DFT results

In the lab, MgGeN2 (Pna21) shows a band gap of 4.28 eV (film, optical transmittance). trigonal MgGeN2 [P3m1] (+0.5% biaxial strain in the (0001) plane) was studied in HSE06, where its calculated energy gap equals 1.39 eV.

Measurements on Ba2BiTaO6 (R-3) find a band gap of 3.2 eV (film, 40 nm, optical absorption). cubic Ba2BiTaO6 [Fm-3m] (+1.5% uniaxial strain along [001], other dimensions held) was studied in PBEsol, where its calculated energy gap equals 2.64 eV.